Computed values

DFT-r2SCAN gives NaTaO3 (R-3) (no spin) an E_form of -2.87 eV per atom. Experimentally, NaTaO3 (orthorhombic perovskite, Pnma) has a formation enthalpy of -1378 kJ/mol (powder, 298 K, oxide melt solution calorimetry with thermochemical cycle). DFT-r2SCAN gives NaLiCa2F6 (R3, rhombohedral) an E_form of -3.69 eV per atom.